PBEsol gives Ba2NbSnO6 in P4/mmm (remark: doubtful: it includes the strain energy of another functional's geometry) an E_f of -2.69 eV atom⁻¹.

r2SCAN+rVV10 gives NbTaCo2 in P4/mmm a net magnetization of 0.92 μB/atom.

rSCAN predicts that tetragonal CoAl₃ in P4/mmm, #123 (remark: doubtful: it includes the strain energy of another functional's geometry) has an E_f of -0.18 eV atom⁻¹. As measured, CoAl3 (phase not stated) has a formation enthalpy of -36.4 kcal/mol (298 K).

PBE+D3(BJ) gives Zr2S3Te in P3m1 a N(E) within ~0.2 eV of EF of 0.496 states/eV per atom.

PBEsol gives WGeSi2O8 in P3m1 a computed bandgap of 2.49 eV.

PET-MAD-S 1.6 (machine-learned potential) predicts that chalcopyrite CuGaTe2 in I-42d has an E_f of -0.36 eV atom⁻¹. Experimentally, CuGaTe2 (I-42d) has a formation enthalpy of -168.2 kJ/mol.

r²SCAN predicts that In3Sn in Cm has an E_f of 0.03 eV atom⁻¹.

PBEsol gives trigonal MoReSe₂Te₂ in P3m1, #156 (remark: doubtful: it includes the strain energy of another functional's geometry) an E_f of -0.21 eV atom⁻¹.

PET-OMat-S (machine-learned potential) predicts that hexagonal LaAgNi in P6̄m2, #187 (remark: without LO-TO splitting) has a highest-frequency Γ mode without LO–TO splitting of 184 cm⁻¹.

WC predicts that orthorhombic silicon(IV) oxide in Ima2, #46 (under biaxial strain of +1% in the (001) plane) (remark: doubtful) has a hole eff. mass (directional harmonic avg.) of 3.485 m_0.

PBEsol gives orthorhombic GeSi₂O₆ in C222, #21 a computed bandgap of 4.32 eV.

PBEsol predicts that orthorhombic InCuO in Cmme, #67 has a mean atomic volume of 17.0 Å³ per atom.

rev-vdW-DF2 predicts that BP in P63/mmc (+1% uniaxial strain along [1-100], other dimensions held) has a computed bandgap of 0.00 eV. Experiment gives unstrained BP (F-43m) a band gap of 2.0 eV (298 K).

HSE06@PBE gives a 2D slab of diantimony tritelluride (both in-plane lattice constants changed by +2%) a CBM depth below vacuum of 4.48 eV.

PBEsol gives Mo2Se3Te in P3m1 (+1.6% biaxial strain in the (0001) plane) a computed direct band gap of 0.898 eV. As measured, Mo2Se3Te (alloy, P63/mmc) has an optical gap of 1.42 eV (1 layer, photoluminescence peak).

PBE+D3(BJ) gives SnReTeO8 in P3m1 an E_f of -1.18 eV atom⁻¹.